| formula | space group | case | method | remark | result | expt. |
|---|---|---|---|---|---|---|
| Hf2N2O | I4/mmm | - | optB86b-vdW | - | computed VBM–CBM gap 1.9 eV | - |
| GeSnS2Se2 | - | 2D sheet | PBEsol | - | ionisation energy 6.0 eV | - |
| MoCr3Si4 | R3 | - | PBEsol | - | heat of formation -0.4 eV atom⁻¹ | - |
| germanium difluoride | P41212 | - | PBEsol | - | static k value 20 | - |
| tetragonal ruthenium sesquisilicide | P-4c2 | (001) in-plane biaxial strain of +1.5% | PBEsol | doubtful: the gap is so narrow that the bands may be inverted | electron effective mass m* 1.56 m_0 | unstrained Ru2Si3 (orthorhombic, Pbcn): electron mass 3.9 m_e (derived from temperature dependence of transport, Hall mobility and Seebeck) |
| PbSiSb2 | P3m1 | - | PET-MAD-S 1.6 (machine-learned potential) | - | average volume per atom 35 Å³ per atom | - |
| Zn2SeTe | P3m1 | - | PBE | - | electron effective mass m* 0.08 m_0 | - |
| 2H-silver | - | (0001) in-plane biaxial strain of -1.5% | PBE | - | out-of-plane strain normal to (0001) 1.262 % | - |
| Hf6AlC7 | R-3m | - | PBE | - | heat of formation -0.8 eV atom⁻¹ | - |
| Ga5BAs6 | P3m1 | +3% biaxial strain in the (10-10) plane | PBEsol | - | average volume per atom 22 Å³ per atom | - |
| AgLiTaNbO6 | R3 | - | HSE06@PBE | - | computed VBM–CBM gap 4.3 eV | - |
| Y2HfSiO7 | Cm | - | PBE | - | electron effective mass m* 0.50 m_0 | - |
| ZrTaSi2 | P21/m | [001] axis strained uniaxially by -2.4% | PBEsol | - | longest Ta–neighbour distance in the first coordination sphere 2.768 Å; mean lateral strain ε_lat 0.753 % | - |
| LiAlO2 | P41212 | - | rigid-ion Morse (force field) | - | average volume per atom 10 Å³ per atom | volume 10.43 Å³/atom (345 K, diffraction) |
| InGaAlP3 | P3m1 | - | GW (G₀W₀@PBE) | - | computed E_g (direct) 1.712 eV | - |
| CdZn2Sb2 | P-42m | - | SevenNet-0 (machine-learned potential) | - | heat of formation 0.1 eV atom⁻¹ | - |
| CuMnSb | I-4m2 | - | WC | doubtful: the average over energy may be far from the value at the Fermi level itself, and can even change the other way | electronic density of states near the Fermi level (within about 0.4 eV) 0.382 states/eV per atom | - |
| Bi3Fe3S8 | R-3m | - | PBE | - | average volume per atom 23 Å³ per atom | - |
| Ba2CaHf3O9 | Amm2 | [100] axis strained uniaxially by +1.2% | PET-OMAD-S (machine-learned potential) | - | average volume per atom 14 Å³ per atom | - |
| ScTiN2 | P4/mmm | - | LDA | - | elastic-constant Debye temperature T_D 961.8 K | - |
| ordered Sn0.25Si0.75C | Amm2 | [001] axis strained by +4.5%, remaining dimensions unchanged | revPBE | - | strain energy E_s 22.77 meV atom⁻¹; uniaxial stress (tension positive) 13.43 GPa | - |
| BaPbZr2O6 | P4/mmm | - | PET-MAD-S 1.6 (machine-learned potential) | - | average volume per atom 15 Å³ per atom | - |
| HfTaNb2N4 | Pmm2 | - | LDA | - | electronic density of states near the Fermi level (within about 0.2 eV) 0.337 states/eV per atom | - |
| silicon carbide | Cm | [010] axis strained uniaxially by +1.6% | rSCAN | - | computed VBM–CBM gap 0.0 eV | unstrained SiC (8-layer polytype, P63mc): band gap 2.8 eV (optical) |
| SnWS4 | P-6m2 | - | LAK | doubtful: the gap is so narrow that the bands may be inverted | electron effective mass m* 0.61 m_0 | - |
| Au3CuSn4 | C2/m | - | r2SCAN | - | d_min(Au–first shell) 2.615 Å; longest Au–neighbour distance in the first coordination sphere 2.926 Å | - |
| Li2Mg3As2Se | P4/mmm | - | PET-OMAD-S (machine-learned potential) | - | G_H 24.66 GPa; isotropic Young's modulus in the Voigt–Reuss–Hill (VRH) scheme 63.88 GPa; stiffness matrix element C11 86.19 GPa; stiffness matrix element C12 51.94 GPa; stiffness matrix element C13 27.67 GPa; stiffness matrix element C33 84.89 GPa | - |
| Cs2CuNbSe4 | Fddd | - | PBEsol | - | lattice constant a 5.720 Å; cell length b 14.46 Å; c-axis lattice parameter 25.17 Å; ρ 4.712 g/cm³; ⟨d_NN⟩ 2.720 Å; d_min(Se–first shell) 2.409 Å | a = 5.804, b = 14.486, c = 25.418 Å (293 K, X-ray diffraction, on the paper's own axes) |
| FeB-type hafnium monosilicide | - | - | LAK | - | computed VBM–CBM gap 0.0 eV | - |
| Cd2Zn2S3Se | P3m1 | - | PBE | - | electron effective mass m* 0.12 m_0 | - |
| ScMg2Se3F | P-6m2 | (0001) in-plane biaxial strain of +1.5% | PBEsol | - | static k value 25 | - |
| wurtzite GaN | P63mc | - | PW91 | - | wavenumber of the lowest-lying optical phonon at the Brillouin zone centre (negative if imaginary) 136.7 cm^-1; ε_∞ (isotropic average) 5.954; n_∞ (orientational average) 2.440 | electronic permittivity 5.35 (wurtzite, high-frequency), refractive index 2.6 (at 400 nm) |